DFT results

compound; symmetry; case; experiment; functional; remark; result
IrSn2; Fm-3m; (111) surface, 7.3 Å film; -; LDA; -; E_vac − EF 4.5 eV
tetragonal Ga₂AlPAs₂; I-4m2; point defect P_Ga (q = 0), 30-atom cell; -; PBEsol; -; "mean radial displacement of the defect's first coordination shell (positive outward) 0.041 Å; maximum change in position of a host atom 0.143 Å"
trigonal Sc₂MnGeTe₅; P3m1; point defect V_Te (q = 0) (site 3 of 5), 36-atom cell; -; LDA; doubtful: the moment doesn't fit the electron count, so bands are partly filled on this k-mesh; calculated HOMO-LUMO energy gap ΔEHL 0.000 eV
LuInO3; R-3; (10-11) surface, 9.2 Å film; -; HSE06@PBE; -; ionization potential 6.4 eV
alpha-TiCl₃; -; ultrathin sheet, 2 layers; -; LDA; -; "density of states within about 0.2 eV of the Fermi energy 0.681 states/eV per atom; spin polarization P close to the Fermi level 95.44 %; maximum atom-resolved spin moment 0.784 μB"
TiMoN2; P-3m1; (10-10) surface, 7.3 Å film; -; rVV10; doubtful: it includes the strain energy of another functional's geometry; surface energy γ 2.3 J/m^2
alpha-quartz SiO₂; P3₁21; -; volume = 12.58 Å³/atom (298 K, diffraction); MACE-MPA-0+D3(BJ) (machine-learned potential); -; V/N 13 A^3/atom
trigonal MgCdZnO₃; P3m1; point defect V_O (q = 0) (next to 1 Cd and 3 Mg), 24-atom cell, from the pure elements; -; PBE; -; E_f 4.5 eV
rhombohedral BiSbSeTe₂; R3m; ultrathin sheet, 1 layer; -; HSE06; doubtful; ionization potential 5.4 eV
lonsdaleite (C); P63/mmc; Ga substituting for C, 1 in 72; -; PBE; doubtful; "total magnetization of the cell 0.087 μB; maximum atom-resolved spin moment 0.015 μB"
tetragonal Bi₂O₂Se(101) surface; I4/mmm; 3.7 Å film; -; SevenNet-l3i5 (machine-learned potential); -; surface energy γ 0.3 J/m^2
C54 TiSi2; Fddd; -; -; revTPSS; -; density of states within about 0.4 eV of the Fermi energy 0.350 states/eV per atom
SnGeBi4S8; C2/m; sheet, 1 layer; -; r2SCAN+rVV10; -; ionization potential 6.2 eV
Ti₂AlC MAX phase(11-20) surface; -; 7.7 Å film; -; WC; -; density of states within about 0.2 eV of the Fermi energy 0.799 states/eV per atom
orthorhombic Ti₂SiGe; Pmmm; point defect As_Si, 1 in 8; -; PBE; -; "lattice constant a 3.668 Å; cell length b 3.747 Å; c-axis length 4.551 Å; average nearest-neighbor distance at the 12-coordinate dopant site 2.883 Å; lattice volume change on a per-atom basis 1.261 %"
trigonal In₄Se₃S; P3m1; point defect Hg_In (site 3 of 4), 1 in 16; -; PBEsol+D3(BJ); doubtful: it includes the strain energy of another functional's geometry; ΔE_sub 1.0 eV
orthorhombic HfMo₂Nb₂C₅; Imm2; -; -; PBEsol; -; calculated energy band gap 0.0 eV
BiSb; P2/m; (001) surface, 12.8 Å film; -; PBE+D3(BJ); doubtful: it includes the strain energy of another functional's geometry; surface energy γ 0.5 J/m^2
monoclinic WMoTe₄; Pm; ultrathin sheet, 1 layer; -; PBE+D3(BJ); -; cleaving energy 0.6 J/m^2
orthorhombic Sr₂Si; -; -; volume = 33.35 Å³/atom (diffraction); PBE; -; V/N 34 A^3/atom
AlN; -; (110) surface slab, about 11 Å thick; -; revPBE; -; calculated direct band gap 2.785 eV
rhombohedral BaSrTi₂O₆; R3m; -; -; PBEsol; -; "mass density 5.604 g cm⁻³; average nearest-neighbor distance ⟨dNN⟩ 2.062 Å; lattice constant a 5.585 Å; c-axis length 13.71 Å; avg. distance from Ba to its 12 NNs 2.795 Å; avg. distance from Sr to its 12 NNs 2.796 Å"
HfSnO4; Cmmm; (100) surface, 6.8 Å film; -; PBEsol; -; ionization potential 7.8 eV
monoclinic Sn₂PtS₃Se₃; Cm; ultrathin sheet, 2 layers; -; PBE; doubtful; electron band mass 1.98 m₀
rock-salt CaS; Fm-3m; -; formation enthalpy = -473 kJ/mol, or -2.45 eV/atom (298 K, thermochemical tables); r²SCAN; doubtful: it includes the strain energy of another functional's geometry; formation energy from the elements -2.4 eV per atom
monoclinic Mg₅ZnS₆; C2/m; point defect V_Mg (q = 0) (site 2 of 3), 24-atom cell; -; r²SCAN; -; "mean radial displacement of the defect's first coordination shell (positive outward) 0.059 Å; maximum change in position of a host atom 0.089 Å"
AgCuAl2; P4mm; (110) surface, 7.9 Å film; -; PET-OMat-S (machine-learned potential); -; surface energy γ 1.0 J/m^2
thortveitite-type Mg₂As₂O₇(110) surface; -; 10.2 Å film; -; HSE06@PBE; doubtful: the cells may differ in a second way, such as a distortion that only some of them made, so their differences needn't come from the stated change; calculated direct band gap 5.507 eV
monoclinic SnGe₃(001) surface; C2/m; 21.5 Å film, hydrogen-capped; -; PBE; doubtful; density of states within about 0.2 eV of the Fermi energy 0.039 states/eV per atom
hexagonal Ca₃SSe₂(11-20) surface; P-6m2; 6.1 Å film; -; PET-OMat-S (machine-learned potential); -; surface energy γ 0.7 J/m^2
WMoSeTe3; C2/m; sheet, 2 layers; -; HSE06@PBE; -; calculated direct band gap 1.617 eV
cubic CsI(110) surface; Fm-3m; 8.1 Å film; CsI (Pm-3m): electron affinity = 0.1 eV; HSE06@PBE; -; CBM depth below vacuum 1.5 eV